Au4Li4Ge in I4/mmm, tetragonal
functional: DFT (PBEsol)
volume: 15.9 Å³ per atom

PbCu2O3 in Pmmn, orthorhombic
functional: r2SCAN meta-GGA
volume: 14.4 Å³ per atom

C13H10N4O5 in C2, monoclinic
functional: r2SCAN+D3(BJ)-ATM
volume: 9.6 Å³ per atom
measured: volume = 9.89 Å³/atom (120 K, diffraction)

ZrMoSn2S8 in C2/m, -1.2% uniaxial strain along [100]
functional: DFT (PBEsol)
volume: 22.2 Å³ per atom

Ti2Rh in I4/mmm, tetragonal, at 2.5 GPa
functional: HSE06 hybrid DFT
volume: 14.9 Å³ per atom

Ag2ClI in P3m1, trigonal
functional: r2SCAN meta-GGA
volume: 31.0 Å³ per atom

UNi4Al in F-43m, cubic
functional: rMS-RPBEl
volume: 13.1 Å³ per atom

cobalt diselenide (CoSe2) in C2/m, monoclinic, at 9 GPa
functional: r2SCAN+rVV10
volume: 15.7 Å³ per atom
measured: CoSe2 (Pa-3) at ambient pressure: volume = 16.76 Å³/atom (diffraction)

K2CuAgHf2S6 in Amm2, orthorhombic
functional: r2SCAN meta-GGA
volume: 22.0 Å³ per atom

Cu2ZnSi2 in C2/m
functional: MACE-MPA-0 (machine-learned potential)
volume: 15.0 Å³ per atom

TaRuGe in P-6m2
functional: PET-OMAD-S (machine-learned potential)
volume: 15.0 Å³ per atom

LiSb3O8 in P21/c
functional: MACE-MPA-0 (machine-learned potential)
volume: 11.5 Å³ per atom

Al in Pm-3n
functional: HSE06 hybrid DFT
volume: 16.7 Å³ per atom
measured: Al (Fm-3m): volume = 16.41 Å³/atom (diffraction)

TiWAl6 in C2/m
functional: DFT (PBEsol)
volume: 15.1 Å³ per atom

Nb5MnRh4 in P4/mmm, tetragonal
functional: HSE06 hybrid DFT
volume: 15.2 Å³ per atom

magnesium thioindate (MgIn2S4) in P63mc, hexagonal
functional: SevenNet-l3i5+D3(BJ) (machine-learned potential)
volume: 23.4 Å³ per atom
measured: MgIn2S4 (Fd-3m): volume = 21.80 Å³/atom (diffraction)

C6ClI2N3O6 in C2, monoclinic
functional: SevenNet-0+D3(BJ) (machine-learned potential)
volume: 19.2 Å³ per atom

MnNi5Al in P4/mmm, tetragonal
functional: HSE12
remark: not the ground state; doubtful: it relaxed to a cell whose proportions differ from the given one's by over 8%
volume: 12.8 Å³ per atom

Cd2Hg2SeTe3 in P1
functional: Stillinger-Weber (force field)
volume: 32.3 Å³ per atom

CaBi2TiO6 in R3, rhombohedral
functional: r2SCAN meta-GGA
volume: 14.1 Å³ per atom

Cu2ZnSiSSe3 in Cc, monoclinic
functional: HSE06 hybrid DFT
volume: 20.6 Å³ per atom

CSe2 in Pa-3, at 3 GPa
functional: rVV10
volume: 24.2 Å³ per atom

AuCuO in P21/m, monoclinic, -1% biaxial strain in the (100) plane
functional: r2SCAN meta-GGA
volume: 15.1 Å³ per atom

Mg2SnCdSe4 in C2/m, monoclinic
functional: DFT-LDA
volume: 22.1 Å³ per atom